Simulation summary

rutile-type cobaltous fluoride
functional: r2SCAN+D4
lattice parameter a: 4.652 Å
unit-cell edge length c: 3.182 Å
experimental value: a = 4.7, c = 3.19 Å (rutile)

B2 thallium monochloride
functional: RPBE
cell volume per atom: 33.1 A^3/atom
experimental value: volume = 29.68 Å³/atom (diffraction)